DFT results

When rhombohedral BaTiO₃ (R3m, rhombohedral) (+1.5% (0001) biaxial strain) is calculated with PBE, the mean electronic relative permittivity is 5.354, the long-wavelength refractive index (mean over directions) is 2.314 and the birefringence (extraordinary less ordinary index) is -0.177. As measured, unstrained BaTiO3 (P4mm) has an electronic permittivity of 5.8 (square of refractive index) and a size of the birefringence of 0.064 (single crystal, at 600 nm). As measured, unstrained BaTiO3 (perovskite) has a refractive index of 2.4 (single crystal, n0).

When stishovite (SiO₂) (P4₂/mnm, tetragonal) (external pressure of 2 GPa) is calculated with PBE+D3, the mean electronic relative permittivity is 3.439. When SiO2 (amorphous) at ambient pressure is measured, the electronic permittivity is 2.15 (high-frequency dielectric constant).

When ordered Sc₀.₅Al₀.₅N (P3m1, trigonal) is calculated with LDA, the mean electronic relative permittivity is 5.943, the long-wavelength refractive index (mean over directions) is 2.438 and the birefringence (extraordinary less ordinary index) is -0.004.

We ran PBEsol on ordered Mg₀.₇₅Zn₀.₂₅O (P-43m, cubic) (-1.5% (001) biaxial strain) and found that its mean electronic relative permittivity is 3.440, its long-wavelength refractive index (mean over directions) is 1.855 and its birefringence (extraordinary less ordinary index) is -0.003.

When ordered Sn₀.₅Ge₀.₅O₂ (Pmn2₁, orthorhombic) is calculated with PBE (remark: doubtful), the mean electronic relative permittivity is 4.860 and the long-wavelength refractive index (mean over directions) is 2.204.

We ran PBEsol on ordered AlP₀.₂₅As₀.₇₅ (P-43m, cubic) (ε_[001] = -2%, uniaxial) (remark: doubtful) and found that its mean electronic relative permittivity is 9.216 and its long-wavelength refractive index (mean over directions) is 3.036.

We ran PBEsol on zinc-blende AlAs (F-43m) (at 2 GPa) and found that its mean electronic relative permittivity is 9.419. Experimentally, AlAs (sphalerite, F-43m) at ambient pressure has an electronic permittivity of 8.16 (extrapolated to high frequency).

We ran PBE on AgSbS₂ (R3m, rhombohedral) (remark: doubtful) and found that its mean electronic relative permittivity is 13.36 and its long-wavelength refractive index (mean over directions) is 3.655.

We ran PBE+D2 on ordered Sc₀.₂₅Al₀.₇₅N (P-43m, cubic) and found that its mean electronic relative permittivity is 5.306, its long-wavelength refractive index (mean over directions) is 2.304 and its birefringence (extraordinary less ordinary index) is 0.000.

We ran PBE on Ca₂ZnN₂ (I4/mmm, tetragonal) (ε_[110] = +1.2%, uniaxial) (remark: doubtful) and found that its mean electronic relative permittivity is 6.300 and its long-wavelength refractive index (mean over directions) is 2.510.

We ran PBEsol on Al2AsSb (P-4m2) (remark: doubtful) and found that its mean electronic relative permittivity is 11.27 and its long-wavelength refractive index (mean over directions) is 3.357.

We ran PBEsol on rock-salt BaTe and found that its mean electronic relative permittivity is 6.350, its long-wavelength refractive index (mean over directions) is 2.520 and its birefringence (extraordinary less ordinary index) is 0.000. Experiment gives it an electronic permittivity of 5.66 (rock-salt) and a refractive index of 2.44 (at 589 nm).

We ran PBE on Ruddlesden-Popper Ba₂PbO₄ (I4/mmm, tetragonal) and found that its mean electronic relative permittivity is 5.195 and its long-wavelength refractive index (mean over directions) is 2.279.

We ran revPBE on GaAlWO₆ (P-42₁m, tetragonal) (remark: doubtful) and found that its mean electronic relative permittivity is 5.359.

When rutile GeO₂ (+1% biaxial strain parallel to (001), zero out-of-plane strain) is calculated with PBE+D3(BJ)-ATM (remark: doubtful), the mean electronic relative permittivity is 4.621 and the long-wavelength refractive index (mean over directions) is 2.150. As measured, unstrained GeO2 (P42/mnm) has an electronic permittivity of 4.4 (along c). As measured, unstrained GeO2 (crystalline, 6-coordinated Ge, P42/mnm) has a refractive index of 2.016 (at 589 nm, mean over crystal directions if anisotropic).

We ran PBEsol on CdS (P6₃mc, hexagonal) (remark: doubtful) and found that its mean electronic relative permittivity is 6.376 and its long-wavelength refractive index (mean over directions) is 2.525. In experiments on CdS (phase not stated), the refractive index is 2.5 (average over directions). In experiments on CdS (wurtzite, P63mc), the electronic permittivity is 5.2 (averaged).

When ordered MgS₀.₅Se₀.₅ (P-4m2, tetragonal) (+2% (001) biaxial strain) is calculated with LDA, the mean electronic relative permittivity is 4.484, the long-wavelength refractive index (mean over directions) is 2.118 and the birefringence (extraordinary less ordinary index) is -0.002.

When B1 LiH (+2% strain along the [111] axis, no transverse cell relaxation) is calculated with LDA, the mean electronic relative permittivity is 4.957. In experiments on unstrained LiH (Fm-3m), the electronic permittivity is 3.61.

We ran PBEsol on calcite-type ScBO3 (R-3c) (+1.2% shear strain between [0001] and [1-100]) and found that its mean electronic relative permittivity is 3.954 and its long-wavelength refractive index (mean over directions) is 1.988. When unstrained ScBO3 (calcite type, R-3c) is measured, the refractive index is 1.78 (along c).

When MoSSe (P-6m2, hexagonal) (-2.4% biaxial strain parallel to (0001), zero out-of-plane strain) is calculated with PBE+D3(BJ) (remark: doubtful), the mean electronic relative permittivity is 14.07.

We ran r2SCAN on Tl₃AsSe₂S (Cm, monoclinic) (remark: doubtful) and found that its mean electronic relative permittivity is 9.133 and its long-wavelength refractive index (mean over directions) is 3.022.

We ran PBE on B1 CaSe and found that its mean electronic relative permittivity is 5.632, its long-wavelength refractive index (mean over directions) is 2.373 and its birefringence (extraordinary less ordinary index) is 0.000. Measurements on it find an electronic permittivity of 5.1 (rock-salt) and a refractive index of 2.274 (B1, at 589 nm).

When ordered In₀.₅Al₀.₅N (P3m1, trigonal) (ε_[0001] = -4.5%, uniaxial) is calculated with PBEsol (remark: doubtful), the mean electronic relative permittivity is 6.053.

We ran PBE on OsPAs (Pmn2₁, orthorhombic) (external pressure of 4 GPa) (remark: doubtful) and found that its mean electronic relative permittivity is 19.09 and its long-wavelength refractive index (mean over directions) is 4.370.